First-principles data

Formula  Symmetry  Case  Functional  Remark  Bulk elastic modulus [GPa]  experimental value
1:2 ordered perovskite Ba<sub>3</sub>CoNb<sub>2</sub>O<sub>9</sub>  -  -  PET-OMat-S (machine-learned potential)  -  128  -
Nb  Fd-3m  -  HSE06  -  186  Nb (Im-3m): bulk modulus 170.7 GPa (298 K, ultrasonic pulse superposition)
K<sub>3</sub>NbO<sub>4</sub>  I-42m  -  PBEsol  -  35  -
SrNb<sub>2</sub>O<sub>5</sub>  Cmmm  -  MACE-MPA-0 (machine-learned potential)  -  175  -
Ta<sub>2</sub>CoMo<sub>6</sub>  C2/m  -  PET-OMat-S (machine-learned potential)  -  219  -
Sr<sub>2</sub>SiO<sub>4</sub>  I4/mmm  -  vdW-DF-C09  -  141  -
Pd<sub>5</sub>Sn  C2/m  -  MACE-MPA-0 (machine-learned potential)  -  151  -
ScNi2Cd  Fm-3m  on the lattice of ScPd2Cd  PBEsol  -  63  -
Ag<sub>2</sub>CuSn  P4/mmm  -  PBEsol  -  109  -
Cs<sub>4</sub>RbAuO<sub>2</sub>Se  P4/mmm  -  PBEsol  -  22  -
MgHg<sub>5</sub>S<sub>2</sub>Te<sub>4</sub>  P3m1  -  r2SCAN  -  43  -
Rb<sub>2</sub>PbHfSe<sub>4</sub>  P2/m  -  PBEsol  -  38  -
Ca2SeF2  P-3m1  -  r2SCAN  -  65  -
Pt<sub>2</sub>Ni<sub>3</sub>  I4/mmm  -  PBEsol  -  247  -
Ga<sub>4</sub>AlBP<sub>4</sub>Sb<sub>2</sub>  Cm  -  SevenNet-l3i5 (machine-learned potential)  -  61  -
Mn<sub>2</sub>Fe<sub>3</sub>Pt<sub>2</sub>Ni<sub>3</sub>  P4/mmm  -  PBEsol  doubtful  183  -
Ta<sub>5</sub>Nb<sub>3</sub>  Im-3m  -  HSE06  -  196  -
Ag<sub>2</sub>ZnSi<sub>2</sub>  C2/m  -  PBEsol  -  96  -
Zn<sub>4</sub>SbP<sub>3</sub>Br<sub>4</sub>  Cm  -  PET-OMAD-S+D3(BJ) (machine-learned potential)  -  32  -
Cr<sub>2</sub>NbVO<sub>8</sub>  P2/m  -  MACE-MPA-0 (machine-learned potential)  -  206  -
PdAu<sub>6</sub>Al  I4/mmm  -  r2SCAN  -  155  -
Ta<sub>3</sub>Si<sub>5</sub>C<sub>8</sub>  P3m1  -  PET-OMat-S (machine-learned potential)  -  193  -
Ta<sub>7</sub>Ni  Pm-3  -  SevenNet-0 (machine-learned potential)  -  204  -
ScFeC<sub>2</sub>  P4/nmm  -  PBEsol  -  211  -